First-principles data

| Formula | Symmetry | System | Theory | Result | measured |
|---|---|---|---|---|---|
| SrYPb₆ | Fm3̄m, No. 225 | - | PET-OMAD-S (machine-learned potential) | formation energy per atom -0.4 eV/atom | - |
| Y3ZrAs4 | Cmmm | Ge substituting for As (next to 4 Y and 2 Zr), 1 in 16 | HSE06 | substitution energy E_sub 1.3 eV | - |
| Hf₄TaNb₃N₄ | I4mm, No. 107 | - | MACE-MPA-0 (machine-learned potential) | formation energy per atom -1.2 eV/atom | - |
| ZrIrSn | P-62c | - | r2SCAN | length of lattice vector a 7.344 angstrom; lattice constant c 7.403 angstrom | a = 7.321, c = 7.322 Å (single crystal, single-crystal X-ray diffraction) |
| Zr₂Ti₃Si₄ | P2₁/c, No. 14 | - | MACE-MPA-0 (machine-learned potential) | compression modulus 155 GPa | - |
| tetragonal ZnV₂O₄ | - | Pb_V, 1 in 8 | PBEsol | lattice constant c 8.404 angstrom; average bond length at the dopant site (6 nearest neighbors) 2.373 angstrom; relative change in volume per atom 2.527 % | - |
| BaTeS₃ | Pnma, No. 62 | (001) surface plane, 16.5 Å film | HISS | E_vac − E_VBM 5.7 eV | - |
| VCu₂ | P6/mmm, No. 191 | (101̄1) surface plane, 10.0 Å film | r2SCAN | density of states within about 0.2 eV of the Fermi energy 0.525 states/eV per atom | - |